GGA-PBE run on wurtzite ZnSe finished: V/N = 24 Å3/atom; vs measured: volume 22.39 Å³/atom (diffraction)
RPBE run on tetragonal NbSiC2 (P-4m2, #115) (remark: without LO-TO splitting) finished: highest Γ-point phonon frequency = 680 cm-1
DFT-LDA run on 1T-HfSe2 finished: V/N = 23 Å3/atom
DFT-LDA run on Ta4C5 (I4/m), -1% biaxial strain in the (001) plane finished: electronic density of states near the Fermi level (within about 0.2 eV) = 0.388 states/eV per atom
HSE06 hybrid DFT run on monoclinic NaAuBr3 (C2/m, #12) finished: calculated band gap Eg = 0.8 eV
GGA-PBEsol run on monoclinic Zr2CoNiSi4 (Pm, #6), -0.75% equibiaxial strain in (001) finished: calculated band gap Eg = 0.0 eV
r2SCAN meta-GGA run on Bh CoPt finished: magnetic moment = 1.1 μB/atom; vs measured: CoPt (CuAu type, P4/mmm): saturation moment per atom 1 μB (0 K, ordered state)
r2SCAN meta-GGA run on inverse perovskite Sc3InN finished: V/N = 18 Å3/atom; vs measured: volume 17.60 Å³/atom (diffraction)